Computed values

## SnGe₃O₈ [C2/m, monoclinic]
HSE06@PBE results
calculated direct gap E_g,dir: 3.141 eV

## CsHgInCl₆ [P312, trigonal]
evGW@r2SCAN results
calculated direct gap E_g,dir: 6.122 eV

## NaMg₂AlSe₄ [I4̄2m, tetragonal]
DFT-HSE06 results
calculated direct gap E_g,dir: 3.539 eV

## YbBiO₄ [I4₁/amd, tetragonal]
DFT-HSE06 results
remark: 4f levels left out
calculated direct gap E_g,dir: 2.517 eV

## beta-CuCNS [P6₃mc, hexagonal], -4.5% strain along [112̄0], no Poisson relaxation
DFT-HSE06 results
calculated direct gap E_g,dir: 3.612 eV
energy relative to the unstrained structure: 6.088 meV atom⁻¹
stress along the uniaxial loading direction (positive for tension): -2.348 GPa
observed: CuCNS (rhombohedral beta-CuCNS, R3m): smallest direct gap 3.84 eV (film, UV-vis absorption)

## Sr₂NiPdS₄ [C2/m, monoclinic], keeping the Sr₂NiPdSe₄ lattice
GW (G₀W₀@r2SCAN) results
calculated direct gap E_g,dir: 1.022 eV

## CBr₃F₃Ge [C2/m, monoclinic]
optB88-vdW results
calculated direct gap E_g,dir: 3.368 eV

## AsOF [Cc]
DD-RSH-CAM results
calculated direct gap E_g,dir: 7.783 eV

## CaZrSiGeO₇ [P1, triclinic]
HSEsol results
calculated direct gap E_g,dir: 6.373 eV

## β-KrF2 [P42/mnm], at 1 GPa
GLLB-SC results
calculated direct gap E_g,dir: 5.583 eV

## CaLa₂O₄ [Fd3̄m, cubic], keeping the CaY₂O₄ lattice
DFT-HSE06 results
calculated direct gap E_g,dir: 5.151 eV
VRH shear modulus G: 15.62 GPa
E_VRH: 45.59 GPa
elastic modulus C11: 193.2 GPa
elastic modulus C12: 180.4 GPa
elastic modulus C44: 28.07 GPa

## ilmenite-type ZnSiO3 [R-3], +3.6% uniaxial strain along [0001], other dimensions held
DFT-HSE06 results
calculated direct gap E_g,dir: 5.594 eV
energy relative to the unstrained structure: 10.19 meV atom⁻¹
stress along the uniaxial loading direction (positive for tension): 9.602 GPa